We ran LAK on Ba$_{20}$Ca$_{20}$Mg$_{19}$Si$_3$P$_{38}$ (space group Cm) and found that its volume is 26.9 Å³/atom.
We ran harmonic phonons (r2SCAN+U, with PBEsol+U's Born charges) on LiNbO3-type PbNiO$_3$ and found that its lowest optical phonon at Γ (negative if imaginary) by r2SCAN+U is 122 cm⁻¹, its highest phonon at Γ without the LO shift by r2SCAN+U is 567 cm⁻¹, its lowest phonon among the waves that double the cell (negative if imaginary) by r2SCAN+U is 74 cm⁻¹, its most imaginary phonon (negative, or 0 if there is none) by r2SCAN+U is 0 cm⁻¹, its top of the phonon spectrum by r2SCAN+U is 577 cm⁻¹ and its mean phonon frequency by r2SCAN+U is 318 cm⁻¹.
When KNb$_{12}$C$_8$Se$_8$ (space group P6$_3$/mmc) is calculated with r2SCAN meta-GGA, the volume is 17.8 Å³/atom.
We ran r2SCAN meta-GGA on KTiON (space group P4/nmm) and found that its net magnetic moment is 0.00 μB/atom.
We ran r2SCAN meta-GGA on Cs$_2$CaGeCl$_6$ (space group Fm$\bar{3}$m) and found that its bulk modulus is 29 GPa.
When W$_{35}$C$_{37}$ (space group P$\bar{6}$m2) is calculated with r2SCAN meta-GGA, the density is 15.27 g/cm³, the energy above competing phases is 63 meV/atom, the cohesive energy is 7.90 eV/atom and the states at Fermi level is 0.21 per eV per atom.
We ran r2SCAN+rVV10 on the (110) surface of Cs4ZnSe3 (space group P213) and found that its ionization energy is 3.03 eV.
We ran HSE06 hybrid DFT on CsAlSe2 (space group C2/c) and found that its theoretical band gap is 3.50 eV.
We ran r2SCAN+rVV10 on Ta3Ir4Al2Sb3 (space group Fmm2) and found that its net magnetic moment is 0.00 μB/atom.
When the neutral v$_{V}$ defect in TiV$_2$O$_7$ (space group Pa$\bar{3}$) is calculated with r2SCAN meta-GGA, the change of the net moment by a vacancy is 1 μB.
We ran a search for surface states (r2SCAN+rVV10) on CdBeTe$_2$ (space group P4$_1$2$_1$2) and found that its theoretical semilocal surface band gap is 2.00 eV.
We ran r2SCAN meta-GGA on the (100) surface of KNaTlGaF$_6$ (space group P4$_2$/mmc) and found that its surface energy is 0.46 J/m2.
We ran r2SCAN meta-GGA on BeIn2O4 (space group Pnma) and found that its bulk modulus is 163 GPa.
We ran DFT (PBEsol) on PtSiS (space group Pca21) and found that its density is 8.83 g/cm³ and its energy above competing phases is -110 meV/atom.
When GaTi$_4$Ge$_2$AsO$_{16}$ (space group Pmma) is calculated with r2SCAN meta-GGA, the shear modulus is 121 GPa and the Young's modulus is 307 GPa.
We ran r2SCAN+rVV10 on the (321) surface of Cu$_3$AsS$_4$ (space group P$\bar{4}$3m) and found that its surface energy is 0.10 J/m2.
We ran r2SCAN meta-GGA on Ba$_3$TiCo$_{11}$As$_{36}$ (space group P$\bar{3}$) and found that its formation energy is -0.35 eV/atom.
We ran r2SCAN meta-GGA on Ca$_2$SF$_2$ (space group P$\bar{3}$m1) and found that its density is 2.89 g/cm³, its energy above competing phases is 35 meV/atom and its cohesive energy is 5.27 eV/atom.
We ran r2SCAN meta-GGA on Dy$_3$Pt$_7$Ge$_4$ (space group C2/m) and found that its formation energy is -1.02 eV/atom.
When w-BN (space group P63mc) is calculated with r2SCAN+rVV10, the bulk modulus is 394 GPa. Experimentally, it has a bulk modulus of 400 GPa (wurtzite, 300 K).
When AlBO$_3$ (space group C2/c) is calculated with r2SCAN+rVV10, the volume is 7.4 Å³/atom. Experimentally, AlBO3 (R-3c) has a volume of 7.91 Å³/atom (diffraction).
We ran r2SCAN meta-GGA on Co$_{24}$OsPt$_{23}$ (space group Cm) and found that its net magnetic moment is 1.20 μB/atom.
When the (10-10) surface of Ti2Be3Ga (space group P63/mmc) is calculated with r2SCAN meta-GGA, the work function is 3.80 eV.
When YB$_3$O$_6$ (space group P2$_1$) is calculated with r2SCAN meta-GGA, the bulk modulus is 153 GPa.
We ran r2SCAN meta-GGA on ScAu$_2$Zn (space group Fm$\bar{3}$m) and found that its shear modulus is 22 GPa and its Young's modulus is 63 GPa.
We ran HSE06 hybrid DFT on CeTeCl (space group Pnma) and found that its theoretical least direct gap is 1.49 eV.
When CoRh$_2$Zn (space group P4/mmm) is calculated with r2SCAN meta-GGA, the density is 10.40 g/cm³, the energy above competing phases is 18 meV/atom, the cohesive energy is 4.48 eV/atom and the states at Fermi level is 0.64 per eV per atom.
When the neutral V$_{Se}$ defect in Sr$_3$MgCdAs$_2$Se$_2$ (space group P6$_3$mc) (Se-rich) is calculated with r2SCAN+rVV10, the formation energy is 5.21 eV.
When CsSc$_{12}$Si$_2$Te$_{12}$ (space group P$\bar{3}$m1) is calculated with r2SCAN+rVV10, the surface energy of the lowest termination of the easiest face is 0.43 J/m² and the work function of the lowest termination of the easiest face is 1.99 eV.
We ran r2SCAN+U on quadruple perovskite SrCu$_3$Ti$_4$O$_{12}$ and found that its largest atomic moment is 0.69 μB, its magnetisation is 0.00 T and its lead of parallel spins over the best other order is -3 meV per magnetic atom.
When Sc$_5$Ta$_2$C$_6$F$_2$ (space group R$\bar{3}$m) is calculated with r2SCAN meta-GGA, the volume is 12.2 Å³/atom.
We ran r2SCAN meta-GGA on La2YThN4 (space group R-3m) and found that its volume is 17.3 Å³/atom.